Crystal  Symmetry  Case  Theory  Remark  Result  experimental value
EuWO4  I41/a  -  HSEsol  -  net magnetic moment 1.17 μB/atom  -
trirutile-type Ta2NiO6  -  -  r2SCAN+U  -  calculated least direct gap 3.47 eV  -
orthorhombic AlYO3  -  -  PBEsol  -  static dielectric constant 17.1  static permittivity 16 (orthorhombic, at 1 MHz)
rocksalt TmTe  -  4f electrons in the valence  LDA  -  bulk modulus 51 GPa  bulk modulus 46 GPa
AgCs2SbCl6 double perovskite  -  -  optB88-vdW  -  volume 30.6 Å³/atom  volume 30.32 Å³/atom (213 K, diffraction)
211 MAX phase AlV2C  -  -  PBE0  -  elastic constant C33 352 GPa; elastic constant C44 165 GPa; elastic constant C66 152 GPa  -
CdCl2-type NiI2  -  -  PBE  -  spin moment of Ni 1.26 μB  ordered moment 1.6 μB (for Ni, at 4.2 K)
Bi5Ti3Cs  No. 191  -  vdW-DF3-opt2  -  volume 30.1 Å³/atom  -
strontianite (SrCO3)  -  -  BEEF-vdW  -  bulk modulus 53 GPa  bulk modulus 58 GPa (strontianite, diamond-anvil direct volume measurement)
AgCs2F4  No. 64  -  vdW-DF3-opt2  -  formation energy -2.24 eV/atom  -
InRbS2  No. 15  -  vdW-DF2  -  formation energy -1.07 eV/atom  -
MnCuO2  No. 12  -  r2SCAN0, Reuss's bound, as under hydrostatic pressure  -  bulk modulus 120 GPa  bulk modulus 116 GPa (monoclinic distorted delafossite, powder, synchrotron XRD in diamond anvil cell)
orthopyroxene-type MnGeO3  -  -  r2SCAN  -  volume 12.2 Å³/atom  volume 12.07 Å³/atom (diffraction)
monazite-type CrSrO4  -  -  PBE+D3  -  volume 14.5 Å³/atom  volume 14.26 Å³/atom (diffraction)
B1 KI  -  -  BEEF-vdW  -  bulk modulus 11 GPa  bulk modulus 11.9 GPa (single crystal, 298 K, from single-crystal elastic constants)
zincblende AlN  -  -  BLYP  without LO-TO splitting  highest zone-center phonon frequency 623 cm-1  AlN (F-43m): highest zone-centre phonon 646 cm⁻¹ (film, infrared spectroscopic ellipsometry)